Simulation summary

With PBEsol, we obtain for tetragonal GeNaZn (P4/nmm) a resistivity ρ at 300 K of 19.2 uOhm cm. Calculations on Mo (Im-3m) (at 10 GPa) with PBEsol (remark: doubtful) yield a resistivity ρ at 300 K of 4.7 uOhm cm. Experimentally, Mo (Im-3m) at ambient pressure has a resistivity of 5.4 μΩ cm (298 K). With PBEsol, we obtain for tetragonal CuRuTa2 (P4mm) a resistivity ρ at 300 K of 23.4 uOhm cm. With r2SCAN, we obtain for tetragonal ordered Zr0.5Hf0.5C (P4/mmm) (same cell size and shape as ZrTaC2) a resistivity ρ at 300 K of 12.9 uOhm cm. Calculations on body-centered cubic K with r2SCAN yield a resistivity ρ at 300 K of 3.4 uOhm cm. Experiment gives it a resistivity of 7.2 μΩ cm (polycrystal, 293 K, handbook value). With PBEsol, we obtain for hexagonal PtSn (-2.4% isotropic strain within the (0001) plane) a resistivity ρ at 300 K of 8.1 uOhm cm. With PBEsol, we obtain for CuIr (P-3m1) (on the lattice of RuIr) a resistivity ρ at 300 K of 13.4 uOhm cm. With PBEsol, we obtain for hexagonal Mg3N (P6_322) a resistivity ρ at 300 K of 61.6 uOhm cm.